Simulation summary

Calculations on Al6Si5 (space group No. 167) with hybrid DFT (HSE06) yield a computed Eg^dir of 1.378 eV.
With hybrid DFT (HSE06), we obtain for Th2As2Se (space group No. 164) a computed Eg^dir of 0.802 eV.
Calculations on MgSiO3 (space group R32) (at 4 GPa) with BLYP yield a computed Eg^dir of 5.843 eV. When MgSiO3 (enstatite, Pbca) at ambient pressure is measured, the band gap is 8.8 eV (300 K, normal-incidence specular reflectance).
Calculations on Sn3TiS6Se2 (space group No. 12) with hybrid DFT (HSE06) yield a computed Eg^dir of 1.076 eV.
With DFT-PBEsol, we obtain for open-framework Si (Si24) a computed Eg^dir of 0.480 eV. In experiments on it, the smallest direct gap is 1.51 eV (single crystal, optical absorption).
With hybrid DFT (HSE06), we obtain for B4N2PAs (space group No. 25) a computed Eg^dir of 0.831 eV.
Calculations on MoO3-II (space group P21/m) (-1.5% uniaxial strain along [001]) with r2SCAN+rVV10 yield a computed Eg^dir of 3.225 eV. When MoO3 (orthorhombic alpha-MoO3, Pnma) is measured, the smallest direct gap is 3.2 eV (nanostructure, diffuse reflectance spectroscopy).
With SCAN+rVV10, we obtain for ZnCaOS (space group No. 186) (+1.5% [11-20] uniaxial strain) a computed Eg^dir of 3.300 eV. In experiments on unstrained ZnCaOS (P63mc), the band gap is 4.27 eV (powder, diffuse reflectance).
Calculations on AuK (space group No. 187) with hybrid DFT (HSE06) yield a computed Eg^dir of 2.700 eV.
Calculations on CaO2 (space group No. 63) (biaxially strained by -3% in the (001) plane) with hybrid DFT (HSE06) yield a computed Eg^dir of 5.283 eV, an energy difference ΔE with respect to the unstrained lattice of 15.04 meV atom⁻¹ and an avg. in-plane stress (+ = tension) of -5.752 GPa.
Calculations on SnCa3Se4 (space group No. 123) (-2.4% (001) biaxial strain, out-of-plane dimension fixed) with DFT-PBEsol (remark: doubtful: the gap is so narrow that the bands may be crossed or inverted) yield a computed Eg^dir of 0.064 eV.
Calculations on Pt2RbKCs2C4 (space group No. 8) with SCAN0 yield a computed Eg^dir of 2.649 eV.
Calculations on 3R-WS2 (space group No. 160) (-1.6% [1-100] uniaxial strain) with DD-RSH-CAM yield a computed Eg^dir of 2.591 eV. As measured, unstrained WS2 (3R, R3m) has a smallest direct gap of 2.06 eV (77 K, A exciton transition energy, exciton binding not added).
With rVV10, we obtain for CSe2 (space group No. 167) a computed Eg^dir of 1.960 eV.
With HSE12s, we obtain for TiCs2Br4Cl2 (space group No. 139) a computed Eg^dir of 2.837 eV.
Calculations on Ag2Ga2S3Te (space group C2) (+3% biaxial strain in the (001) plane) with DD-RSH-CAM yield a computed Eg^dir of 2.074 eV.